Computed values

tetragonal KAuF4 [No. 124] was studied in DFT-r2SCAN, where its calculated direct gap Eg^dir equals 2.81 eV. Within DFT-HSE06, rhombohedral LiOCN [No. 160] is found to have a calculated direct gap Eg^dir of 6.49 eV. tetragonal CsAuBr3 perovskite was studied in DFT-HSE06, where its calculated direct gap Eg^dir equals 1.08 eV. Measurements on it find a band gap of 1.6 eV. tetragonal NaAl2OF5 [No. 123] was studied in DFT-HSE06, where its calculated direct gap Eg^dir equals 7.44 eV. Within DFT-HSE06, hexagonal CaPb2F6 [No. 189] is found to have a calculated direct gap Eg^dir of 4.32 eV, a density of 7.25 g/cm3 and an energy relative to competing phases of 51 meV atom⁻¹. tetragonal TlSiTe2 [No. 121] was studied in DFT-HSE06, where its calculated direct gap Eg^dir equals 1.84 eV. orthorhombic HgAuTeI [No. 57] was studied in r²SCAN+rVV10, where its calculated direct gap Eg^dir equals 1.52 eV. Na7Cu2Cl11 [P-1] was studied in DFT-r2SCAN, where its calculated direct gap Eg^dir equals 0.99 eV. Within DFT-HSE06, orthorhombic AgNO2 [No. 44] is found to have a calculated direct gap Eg^dir of 4.26 eV, a density of 3.90 g/cm3 and an energy relative to competing phases of 103 meV atom⁻¹. Experiment gives it a density of 4453 kg/m³, or 4.453 g/cm³ (298 K). Within DFT-HSE06, monoclinic Ba3Zn2S5 [No. 11] is found to have a calculated direct gap Eg^dir of 2.89 eV. Ba(ClO4)2 [C2/m] was studied in DFT-r2SCAN, where its calculated direct gap Eg^dir equals 6.73 eV. Within DFT-HSE06, tetragonal PbI2 [No. 122] is found to have a calculated direct gap Eg^dir of 2.98 eV. When PbI2 (P-3m1) is measured, the band gap is 2.5 eV. SrBe2(PO4)2 [P21/c] was studied in DFT-r2SCAN, where its calculated direct gap Eg^dir equals 6.55 eV. RbK2Ag3P2 [R-3m] was studied in HSEsol, where its calculated direct gap Eg^dir equals 1.71 eV, its density equals 4.32 g/cm3 and its energy relative to competing phases equals -13 meV atom⁻¹. triclinic C8H10S2 [No. 1] was studied in r²SCAN+D4, where its calculated direct gap Eg^dir equals 3.17 eV. Within r²SCAN+rVV10, orthorhombic RbCu2I3 [No. 62] is found to have a calculated direct gap Eg^dir of 2.66 eV. Within HSEsol, monoclinic CdAlGeN3 [No. 9] is found to have a calculated direct gap Eg^dir of 3.37 eV, a density of 5.94 g/cm3 and an energy relative to competing phases of 16 meV atom⁻¹. Within DFT-HSE06, hexagonal CsLiPtSe3 [No. 194] is found to have a calculated direct gap Eg^dir of 1.65 eV. Within DFT-HSE06, orthorhombic CsSnF3 [No. 62] is found to have a calculated direct gap Eg^dir of 4.73 eV. cubic Sr2IrVO6 [No. 225] was studied in DFT-r2SCAN, where its calculated direct gap Eg^dir equals 0.73 eV. Within DFT-HSE06, hexagonal FrCaI3 [No. 194] is found to have a calculated direct gap Eg^dir of 4.56 eV. trigonal CuScTe2 [No. 156] was studied in DFT-HSE06, where its calculated direct gap Eg^dir equals 1.50 eV. monoclinic Pb2MgF6 [No. 14] was studied in DFT-HSE06, where its calculated direct gap Eg^dir equals 6.20 eV, its density equals 7.10 g/cm3 and its energy relative to competing phases equals 16 meV atom⁻¹. trigonal POF3 [No. 164] was studied in DFT-HSE06, where its calculated direct gap Eg^dir equals 8.14 eV. Within DFT-HSE06, rhombohedral Be2BCN [No. 160] is found to have a calculated direct gap Eg^dir of 3.58 eV and a density of 2.69 g/cm3. Within DFT-HSE06, CsBrCl [I4/mmm] is found to have a calculated direct gap Eg^dir of 3.30 eV. Within r²SCAN+U, perovskite GdMnO3 is found to have a calculated direct gap Eg^dir of 0.48 eV. Within DFT-r2SCAN, KCu3Cd(CN)6 [C2] is found to have a calculated direct gap Eg^dir of 2.66 eV. Within DFT-HSE06, rhombohedral TlSbP2Se6 [No. 146] is found to have a calculated direct gap Eg^dir of 1.52 eV. Experiment gives TlSbP2Se6 (P21) a band gap of 1.68 eV (powder, diffuse reflectance). rhombohedral PbSnO3 [No. 160] was studied in r²SCANh, where its calculated direct gap Eg^dir equals 4.04 eV, its density equals 9.07 g/cm3 and its energy relative to competing phases equals 73 meV atom⁻¹. Experiment gives PbSnO3 (phase not stated) a density of 8.1 g/cm³. Experiment gives PbSnO3 (Fd-3m) a band gap of 2.8 eV (powder, UV-vis diffuse reflectance). Within DFT-HSE06, hexagonal KI [No. 194] is found to have a calculated direct gap Eg^dir of 4.78 eV. As measured, KI (rocksalt, Fm-3m) has a band gap of 6.0 eV. tetragonal La2SnTe3 [No. 137] was studied in DFT-HSE06, where its calculated direct gap Eg^dir equals 0.59 eV.